Computed values

HSE06 predicts that Cd4TeS3 (I-42m) has a calculated E_g (direct) of 1.82 eV and a calculated band gap with SOC of 1.70 eV. HSE06 gives Cu2ZnSiTe3S (P1) a calculated E_g (direct) of 1.64 eV. HSE06 gives Al2Se2S (Cc) a calculated E_g (direct) of 3.72 eV and a calculated band gap with SOC of 3.70 eV. HSE06 predicts that Lu2O2S (P-3m1) has a calculated E_g (direct) of 4.20 eV, a calculated band gap with SOC of 4.07 eV, a ρ of 8.87 g/cc and a decomposition energy (negative if stable) of -88 meV per atom. Experiment gives Lu2O2S (P-3m1) an optical gap of 4.48 eV (at an unstated temperature, by diffuse reflectance, on a powder), a band gap of 4.48 eV (powder, diffuse reflectance) and a density of 9.02 g/cm³ (hexagonal). HSE06 gives AlTaO4 (C2/m) a calculated E_g (direct) of 6.11 eV and a calculated band gap with SOC of 5.78 eV. HSE06+D3 gives CuAl2AsSe2 (I-4m2) a calculated E_g (direct) of 1.93 eV, a calculated band gap with SOC of 1.86 eV, a ρ of 4.54 g/cc and a decomposition energy (negative if stable) of 17 meV per atom. HSE06 predicts that Ni(SCN)2 (C2/m) has a calculated E_g (direct) of 3.18 eV. HSE06 gives ZnBe2Te3 (Imm2) a calculated E_g (direct) of 2.89 eV, a calculated band gap with SOC of 2.35 eV, a ρ of 5.29 g/cc and a decomposition energy (negative if stable) of 15 meV per atom. r²SCANh gives Ti3SnO8 (P2) a calculated E_g (direct) of 3.92 eV, a calculated band gap with SOC of 3.77 eV, a ρ of 5.12 g/cc and a decomposition energy (negative if stable) of 24 meV per atom. HSE06 gives Cd2Ge2SbP3 (C2) a calculated E_g (direct) of 1.08 eV. HSE06 gives Zn5SeS4 (I-4m2) a calculated E_g (direct) of 3.11 eV and a calculated band gap with SOC of 3.03 eV. r²SCAN0 gives CaO2 (I4/mmm) a calculated E_g (direct) of 6.01 eV, a ρ of 3.39 g/cc and a decomposition energy (negative if stable) of 95 meV per atom. In experiments on it, the density is 3.23 g/cm³. HSE06 gives CaSnO3 (R-3) a calculated E_g (direct) of 5.13 eV, a calculated band gap with SOC of 4.85 eV, a ρ of 5.14 g/cc and a decomposition energy (negative if stable) of -10 meV per atom. Experiment gives CaSnO3 (R-3) a band gap of 4.4 eV (powder, optical absorption). Experiment gives CaSnO3 (perovskite type, Pnma) a density of 5.572 g/cm³ (X-ray cell volume). HSE06 gives Sr2PtTe (Fm-3m) a calculated E_g (direct) of 1.30 eV and a calculated band gap with SOC of 1.11 eV. HSE06 gives Ca3SnSe4 (R-3m) a calculated E_g (direct) of 2.06 eV. HSEsol predicts that Sr3Ga2O6 (I4/mmm) has a calculated E_g (direct) of 3.66 eV, a ρ of 5.70 g/cc and a decomposition energy (negative if stable) of 13 meV per atom. HSE06+D3 gives Hg3CdS4 (I-42m) a calculated E_g (direct) of 0.86 eV, a calculated band gap with SOC of 0.83 eV, a ρ of 7.05 g/cc and a decomposition energy (negative if stable) of 8 meV per atom. HSE06 predicts that LiTa3O8 (Cmmm) has a calculated E_g (direct) of 4.36 eV, a calculated band gap with SOC of 4.24 eV, a ρ of 8.21 g/cc and a decomposition energy (negative if stable) of 32 meV per atom. HSE06 predicts that Mg7Al22O40 (Cm) has a calculated E_g (direct) of 5.60 eV. HSE06 predicts that Ra3Sn2S7 (P21/c) has a calculated E_g (direct) of 3.18 eV and a calculated band gap with SOC of 3.13 eV. HSE06 predicts that Sr2GeO4 (P21/c) has a calculated E_g (direct) of 5.48 eV, a calculated band gap with SOC of 5.48 eV, a ρ of 4.94 g/cc and a decomposition energy (negative if stable) of -43 meV per atom. HSE06+D3 gives BiAsSe3 (Pnma) a calculated E_g (direct) of 1.20 eV, a calculated band gap with SOC of 0.84 eV, a ρ of 7.00 g/cc and a decomposition energy (negative if stable) of 25 meV per atom. HSE06 predicts that SrZnB2O5 (C2) has a calculated E_g (direct) of 6.12 eV. HSE06 gives BiAsTe3 (P21/m) a calculated E_g (direct) of 1.12 eV and a calculated band gap with SOC of 0.39 eV.